the study of adsorption in HSE06 (starting from r2SCAN's structures) run on YScO2(O2) (Cm), (010) facet finished: energy of fluorine adsorption with the Heyd–Scuseria–Ernzerhof (HSE06) functional = -0.09 eV
LDA run on hexagonal Laves phase TaCr2 finished: formation energy from the elements = -0.09 eV per atom; vs experiment: TaCr2 (Fd-3m): formation enthalpy -27 kJ/mol (at 298 K, from earlier thermochemical measurements)
r2SCAN run on Ti4WIr3 (213) surface (I4/mmm) finished: work function = 3.88 eV
r2SCAN run on ScFe6Sn6 (P6/mmm) finished: formation energy from the elements = -0.06 eV per atom
HSE06 run on SrZnSnSe4 (Ama2) finished: calculated E_g^dir = 2.68 eV, bandgap calculated with spin–orbit coupling (SOC) = 2.56 eV; vs experiment: SrZnSnSe4 (orthorhombic): band gap 2.14 eV
r2SCAN run on CaNi3Ga2 (P6/mmm) finished: crystal density = 6.66 g/cm3, E_compound − E_competing phases = -34 meV atom⁻¹, cohesive energy of the solid = 4.07 eV per atom, DOS at E_F = 0.28 per eV per atom
the study of doping limits (r2SCAN, against HSE06's band edges) run on Ag2GaAlO4 (P-3m1) finished: p-type Fermi-level pinning energy above the valence-band maximum = -0.41 eV
r2SCAN run on RbGdPdO3 (001) surface (C2/m) finished: ionisation energy = 1.96 eV
the study of doping limits (r2SCAN+rVV10, against HSE06's band edges) run on Ag2Ga2TeSe3 (C2) finished: upper limit of the Fermi level under n-type doping, measured down from the CBM = 0.45 eV, p-type Fermi-level pinning energy above the valence-band maximum = -0.04 eV, larger of the n-type and p-type doping limits = 0.45 eV
r2SCAN run on CaLaGe3 (111) surface (Cmcm) finished: surface energy γ = 0.57 J/m²
r2SCAN+rVV10, harmonic run on Ag2HgGeTeSe3 (Cm) finished: min. optical phonon freq. at Γ (DFT-r2SCAN, neg. if imag.) = 2 cm⁻¹, frequency of the top phonon branch at Γ at the r2SCAN level, ignoring LO-TO splitting = 271 cm⁻¹, ω_min at cell-doubling q-points (r2SCAN, negative if imaginary) = 2 cm⁻¹, frequency of the leading phonon instability in r²SCAN (negative, 0 if no mode is unstable) = 0 cm⁻¹, maximum phonon wavenumber at the r2SCAN level = 276 cm⁻¹, average phonon frequency (r2SCAN) = 117 cm⁻¹
r2SCAN run on CeZr11O24 (P1) finished: magnetic moment = 0.00 μ_B/atom
r2SCAN+rVV10 run on NH4PbI3 (Pnma) finished: mean atomic volume = 23.3 Å³/atom; vs experiment: volume 23.46 Å³/atom (293 K, diffraction)
the study of a defect (r2SCAN+rVV10, against HSE06's band edges) run on CsBiHgSe3 (Cmcm), P in an interstitial position finished: defect formation energy at mid-gap under the most favorable growth conditions = 1.52 eV, energy to form the interstitial from its elemental reservoir at a mid-gap Fermi level = 1.52 eV
r2SCAN+U run on SrCa3Ni4(SO4)8 (C2) finished: formation energy from the elements = -1.99 eV per atom
r2SCAN run on Li2NiIn8 (P4/mmm) finished: bulk elastic modulus = 50 GPa
a search for hops corrected in HSE06 (with a learned potential, which alone relaxed some or all structures) run on Li3BiBr6 (C2), ion: Br, by: vacancy, directions: 1 finished: E_m(V_Br) along the lowest-barrier path (HSE06) = 0.231 eV
r2SCAN+rVV10 run on Zr2Se (010) surface (Pnnm) finished: work function = 3.63 eV
r2SCAN run on MgCoAl4 (Pmma) finished: formation energy from the elements = -0.23 eV per atom
G0W0 with spin-orbit coupling run on Pb3GeO5 (P21) finished: calculated band gap = 3.59 eV
r2SCAN run on CaRu2O6 (P-31m), (0001) surface (remark: may be polar) finished: surface energy γ = 1.16 J/m²
r2SCANh run on LaLu7Ta8O32 (C2) finished: calculated band gap = 5.53 eV
r2SCAN+rVV10 run on Rb2TeSe4 (100) surface (C2/m) finished: surface energy γ = 0.31 J/m²
HISS run on CdSc2S4 (Fd-3m) finished: calculated E_g (HISS) = 2.50 eV, calculated HISS minimum direct gap minus fundamental gap = 0.00 eV; vs experiment: band gap 2.3 eV (spinel)